Simulation summary

compound	space group	case	experiment	method	remark	result
InGa2As3	P3m1	-	-	PET-OMat-S (machine-learned potential)	-	Hill shear modulus 31.29 GPa; isotropic Young's modulus in the Voigt–Reuss–Hill (VRH) scheme 78.69 GPa; C11 99.24 GPa; C12 33.13 GPa; C13 27.30 GPa; C33 112.5 GPa
TiO2	Pnma	-	TiO2 (P42/mnm): formation enthalpy = -943.9 kJ/mol, or -3.261 eV/atom (298 K, CODATA review of thermochemical data)	DFT-PBE	-	formation energy from the elements -3.06 eV per atom
Ta2NbC2Si	I4mm	-	-	MACE-MPA-0 (machine-learned potential)	-	C44 58.26 GPa; Poisson's ratio (Hill) 0.320; polycrystalline longitudinal elastic wave velocity vl 5.684 km/s; polycrystalline shear wave velocity 2.924 km/s; Debye temperature ΘD from the average sound velocity 404.6 K
B2O3	R-3c	-	-	DFT-r2SCAN	doubtful	hole conductivity effective mass (directional harmonic mean) 1.879 mₑ
Hf6FeGa2	P-62m	-	-	PET-OMat-S (machine-learned potential)	-	mean atomic volume 19.3 Å3/atom
SbNbN2Cl2	R3m	-	-	PBE+D3(BJ)	-	mean atomic volume 17.4 Å3/atom
C	Fd-3m	uniaxial strain ε = +1.5% along [001]	unstrained C (Fd-3m): volume = 5.67 Å³/atom (323 K, diffraction)	non-SCC DFTB (tight binding)	-	mean atomic volume 5.7 Å3/atom
HfSi5C6	P3m1	-	-	DFT (LDA)	-	electron effective mass 0.93 mₑ
Si2CGe	P-4m2	-3% [100] uniaxial strain, lateral dimensions fixed	-	DFT-PBE	doubtful	total energy per atom referenced to zero strain 3.754 meV/atom
TaNb3As2P2	Cm	under biaxial strain of +1% in the (001) plane	-	DFT-r2SCAN	-	maximum distance from Ta to its first-shell neighbors 2.615 Å; ε⊥ (normal to the (001) plane) -0.834 %
In3Se2S	Cm	under biaxial strain of +2% in the (100) plane	-	PBE+D3(BJ)	-	electron effective mass 0.09 mₑ
ZnCdIn4Se8	C2	-	-	r2SCAN+rVV10	-	electron effective mass 0.14 mₑ